First-principles data

crystal  symmetry  case  functional  volume per atom [Å³ per atom]  observed
AlGaCu  F-43m  -  TPSS  15.7  -
copper nitride  P6<sub>3</sub>22  -  PBEsol  10.6  Cu3N (Pm-3m): volume 13.87 Å³/atom (diffraction)
RuNbTi<sub>3</sub>  R3m  -  MS0  16.1  -
CuPt<sub>2</sub>W  Pmmm  -  PET-OMat-S (machine-learned potential)  14.7  -
Sc<sub>2</sub>SiTe  R-3m  (10-10) in-plane biaxial strain of -1%  HSE03+SOC  22.7  -
hexagonal molybdenum phosphide  -  (11-20) in-plane biaxial strain of +3%  r2SCAN  15.0  unstrained MoP (P-6m2): volume 14.35 Å³/atom (diffraction)
Al<sub>2</sub>RuW  Amm2  -  rev-vdW-DF2  14.6  -
Pd<sub>3</sub>Mg<sub>2</sub>Sb  P-3m1  -  r²SCAN+D3(BJ)-ATM  16.4  -